When YFe3 [R-3m] is calculated with DFT-LDA, the magnetic moment per atom is 1.07 μ_B/atom. As measured, YFe3 (R-3m) has a net moment of 1.22 μB/atom (at a low temperature).

When FePS3 [C2/m] is calculated with r2SCAN0, the magnetic moment per atom is 0.80 μ_B/atom.

When C15 NbCr2 is calculated with BEEF-vdW, the magnetic moment per atom is 0.00 μ_B/atom.

We ran optB86b-vdW on BaMn2As2 [I4/mmm] (remark: in its own antiferromagnetic order) and found that its magnetic moment per atom is 0.00 μ_B/atom.

We ran RPBE on Yb2Ni12P7 [P-6] and found that its magnetic moment per atom is 0.00 μ_B/atom.

When TiNiSb [F-43m] is calculated with HSE (remark: in its own antiferromagnetic order), the magnetic moment per atom is 0.00 μ_B/atom.

When C14 ScFe2 [P6_3/mmc] is calculated with r2SCAN+rVV10, the magnetic moment per atom is 1.13 μ_B/atom. In the lab, ScFe2 (P63/mmc) shows a net moment of 0.773 μB/atom (at 4 K, from magnetisation isotherms, on a powder).

When Na7Co2O6 [C2/c] is calculated with BEEF-vdW (remark: in its own antiferromagnetic order), the magnetic moment per atom is 0.00 μ_B/atom.

We ran vdW-DF3-opt2 on tetragonal Mn2Sb [P4/nmm] and found that its magnetic moment per atom is 0.49 μ_B/atom. As measured, it has a saturation moment per atom of 0.627 μB (tetragonal).

When BaCuB2O5 [C2] is calculated with PBE0, the magnetic moment per atom is 0.11 μ_B/atom.

When Cr5B3 [I4/mcm] is calculated with vdW-DF2, the magnetic moment per atom is 0.00 μ_B/atom.

We ran revTPSS on monoclinic CuO (remark: in its own antiferromagnetic order) and found that its magnetic moment per atom is 0.00 μ_B/atom.

When perovskite KCoF3 [Pm-3m] is calculated with revTPSS (remark: in its own antiferromagnetic order), the magnetic moment per atom is 0.00 μ_B/atom.

When CeSi [Pnma] is calculated with GGA-PBE, the magnetic moment per atom is 0.41 μ_B/atom. In experiments on it, the saturation moment per atom is 0.875 μB (orthorhombic FeB-type, single crystal).

When BaV6O11 [P63/mmc] is calculated with revPBE, the magnetic moment per atom is 0.56 μ_B/atom.

We ran revTPSS on cubic GaMo4S8 and found that its magnetic moment per atom is 0.08 μ_B/atom.

We ran revPBE on cubic Laves phase ZrFe2 and found that its magnetic moment per atom is 1.05 μ_B/atom. In experiments on it, the saturation moment per atom is 1.03 μB (MgCu2 type).

We ran r2SCAN+rVV10 on Fe2P-type Pd2Ge and found that its magnetic moment per atom is 0.00 μ_B/atom.

When ThRh3 [Pm-3m] is calculated with r²SCAN, the magnetic moment per atom is 0.00 μ_B/atom.

We ran PBE0 on cubic Cs2NaFeCl6 (remark: in its own antiferromagnetic order) and found that its magnetic moment per atom is 0.00 μ_B/atom.

When face-centered cubic Ni is calculated with revPBE, the magnetic moment per atom is 0.66 μ_B/atom. In experiments on it, the saturation moment per atom is 0.6 μB (bulk value).

When SmCrO3 [Pnma] is calculated with RPBE (remark: in its own antiferromagnetic order; 4f moments left out), the magnetic moment per atom is 0.00 μ_B/atom.

We ran HSE on Cr [Im-3m] (remark: in its own antiferromagnetic order) and found that its magnetic moment per atom is 0.00 μ_B/atom.

When GdVO4 [I41/amd] is calculated with BEEF-vdW, the magnetic moment per atom is 1.17 μ_B/atom.